{"compound": "As₂AuBaCa", "space_group": "C2/m", "system": "spin polarization neglected", "method": "r2SCAN", "V/N [Å³/atom]": 26.7}
{"compound": "CsK2LiGe3Si", "space_group": "Pnma", "method": "HSE06", "calculated band-gap energy [eV]": 1.92}
{"compound": "BNiW", "space_group": "Pnma", "method": "r2SCAN", "B0 [GPa]": 336}
{"compound": "HfN₃Ta", "space_group": "P6/mmm", "method": "r2SCAN", "V/N [Å³/atom]": 14.9}
{"compound": "AlBiGaLiMgPb", "space_group": "Pm", "method": "r2SCAN", "formation enthalpy [eV atom⁻¹]": -0.23}
{"compound": "Bi2CoSnO6", "space_group": "C2/c", "method": "r2SCAN+U+rVV10", "formation enthalpy [eV atom⁻¹]": -1.51}
{"compound": "GeMn₂O₆W", "space_group": "R3", "method": "r2SCAN+U", "modulus of elasticity in shear [GPa]": 42, "Young modulus [GPa]": 118}
{"compound": "Be3Te8SeO16F12", "space_group": "P1", "method": "G0W0 with spin-orbit coupling", "calculated band-gap energy [eV]": 5.32}
{"compound": "CoPd₂Rh", "space_group": "P6̄m2", "method": "r2SCAN", "formation enthalpy [eV atom⁻¹]": 0.09}
{"compound": "AgBi₃CaRhTi", "space_group": "P3m1", "method": "r2SCAN", "formation enthalpy [eV atom⁻¹]": -0.39}
{"compound": "Ba₂NbO₆Ru", "space_group": "Pm3̄m", "method": "r2SCAN", "magnetization M [μB/atom]": 0.10}
{"compound": "Hg2SiSF6", "space_group": "I-42d", "system": "no spin", "method": "r2SCAN", "formation enthalpy [eV atom⁻¹]": -2.30}
{"compound": "O₅ScYZr", "space_group": "P1", "method": "r2SCAN", "calculated band-gap energy [eV]": 4.56}
{"compound": "Li₁₂MnO₇", "space_group": "Pnma", "method": "LDA+U, by the generalised Bloch theorem", "spin-spiral period from the generalized Bloch theorem [angstrom]": 8}
{"compound": "F₆NiPt", "space_group": "Fm3̄m", "method": "r2SCAN", "formation enthalpy [eV atom⁻¹]": -1.74}
{"compound": "defect chalcopyrite mercury thiogallate", "method": "r2SCAN", "magnetization M [μB/atom]": 0.00}
{"compound": "alpha-boron trioxide", "expt.": "volume 9.05 Å³/atom (diffraction)", "method": "r2SCAN", "V/N [Å³/atom]": 9.1}
{"compound": "La2Ni2Te5", "space_group": "C2/m", "method": "r2SCAN+rVV10", "ρ [g/cm^3]": 7.07, "E_hull (compound itself excluded from the hull) [meV/atom]": 56, "E_coh [eV atom⁻¹]": 4.51, "density of states at the Fermi level [per eV per atom]": 0.40}
{"compound": "PbFCl-type zirconium oxysulfide", "expt.": "ZrOS (cubic, P213): density 4.87 g/cm³", "method": "r2SCAN", "ρ [g/cm^3]": 5.60, "E_hull (compound itself excluded from the hull) [meV/atom]": 29, "E_coh [eV atom⁻¹]": 6.60}
{"compound": "BeFNO₃", "space_group": "R32", "method": "HSE06", "calculated band-gap energy [eV]": 5.80}
{"compound": "N₆P₃Ti", "space_group": "P2₁2₁2", "method": "r2SCAN+rVV10", "ρ [g/cm^3]": 3.44, "E_hull (compound itself excluded from the hull) [meV/atom]": 73, "E_coh [eV atom⁻¹]": 5.16}
{"compound": "Ga₆Se", "space_group": "P1̄", "method": "r2SCAN", "formation enthalpy [eV atom⁻¹]": -0.15}
{"compound": "MoN₄Sc₄", "space_group": "P4/nmm", "method": "r2SCAN", "V/N [Å³/atom]": 11.9}
{"compound": "CoCs₄F₁₂MnPb₂", "space_group": "C2", "method": "r2SCAN", "magnetization M [μB/atom]": 0.00}